MgCd<sub>3</sub>Mn<sub>4</sub>O<sub>8</sub> (P3m1) | CHGNet 0.3.0 (machine-learned potential) (remark: not the ground state) | elastic stiffness constant C<sub>44</sub> 17.25 GPa | Hill-averaged Poisson ratio 0.385 | polycrystalline P-wave velocity 4.474 km/s | polycrystalline transverse sound velocity 1.933 km/s | θ<sub>D</sub>^el 263.6 K
In<sub>3</sub>Al<sub>3</sub>N<sub>4</sub>As<sub>2</sub> (P3m1) | MACE-MPA-0 (machine-learned potential) | elastic stiffness constant C<sub>44</sub> 39.43 GPa | Hill-averaged Poisson ratio 0.331 | calculated Vickers hardness (empirical relation) 5.786 GPa | polycrystalline P-wave velocity 5.462 km/s | polycrystalline transverse sound velocity 2.747 km/s | θ<sub>D</sub>^el 355.3 K
Al (Fm-3m) | PBEsol | elastic stiffness constant C<sub>44</sub> 39.24 GPa | Hill-averaged Poisson ratio 0.316 | polycrystalline P-wave velocity 6.850 km/s | polycrystalline transverse sound velocity 3.556 km/s | θ<sub>D</sub>^el 467.9 K [measured: C44 28.3 GPa (at room temperature, on a single crystal), Poisson's ratio 0.33 (>99.5% pure), longitudinal speed of sound 6300 m/s (293 K), transverse speed of sound 3.1 km/s (torsion wave in bar), Debye temperature 420 K (approximate value)]
LiMgF<sub>2</sub> (P4/mmm), at 10 GPa | PET-OMAD-S (machine-learned potential) | elastic stiffness constant C<sub>44</sub> 8.60 GPa | Hill-averaged Poisson ratio 0.364
β-CaGe<sub>2</sub> | r2SCAN | elastic stiffness constant C<sub>44</sub> 44.25 GPa | Hill-averaged Poisson ratio 0.220 | polycrystalline P-wave velocity 4.983 km/s | polycrystalline transverse sound velocity 2.986 km/s | θ<sub>D</sub>^el 343.7 K
InAlO<sub>3</sub> (R3c) | SevenNet-0 (machine-learned potential) | elastic stiffness constant C<sub>44</sub> 71.99 GPa
Re<sub>2</sub>MoO<sub>9</sub> (P4/mmm) | MACE-MPA-0 (machine-learned potential) | elastic stiffness constant C<sub>44</sub> 59.33 GPa | Hill-averaged Poisson ratio 0.272 | polycrystalline P-wave velocity 7.620 km/s | polycrystalline transverse sound velocity 4.263 km/s | θ<sub>D</sub>^el 588.4 K
HgZnS<sub>2</sub> (P6<sub>3</sub>mc) | Stillinger-Weber (force field) | elastic stiffness constant C<sub>44</sub> 23.22 GPa | Hill-averaged Poisson ratio 0.353 | polycrystalline P-wave velocity 4.500 km/s | polycrystalline transverse sound velocity 2.144 km/s | θ<sub>D</sub>^el 255.0 K
Fe<sub>2</sub>Pd (P-6m2) | EAM (force field) | elastic stiffness constant C<sub>44</sub> 36.09 GPa | Hill-averaged Poisson ratio 0.358 | polycrystalline P-wave velocity 4.566 km/s | polycrystalline transverse sound velocity 2.148 km/s | θ<sub>D</sub>^el 306.8 K
CsCl-type AlRu, on the lattice of TiRu | optB88-vdW | elastic stiffness constant C<sub>44</sub> 89.39 GPa | Hill-averaged Poisson ratio 0.264 | polycrystalline P-wave velocity 5.852 km/s | polycrystalline transverse sound velocity 3.314 km/s | θ<sub>D</sub>^el 449.3 K [measured: unstrained AlRu (Pm-3m): Poisson's ratio 0.28 (polycrystal, experimental column of Table 8)]
HfZrCrN<sub>3</sub> (P3m1) | MACE-MPA-0 (machine-learned potential) | elastic stiffness constant C<sub>44</sub> 112.7 GPa | Hill-averaged Poisson ratio 0.291 | polycrystalline P-wave velocity 6.361 km/s | polycrystalline transverse sound velocity 3.452 km/s | θ<sub>D</sub>^el 520.5 K
ScGaN2 (P4/mmm), on the lattice of ScAlN2 | PET-OMAD-S (machine-learned potential) | elastic stiffness constant C<sub>44</sub> 153.3 GPa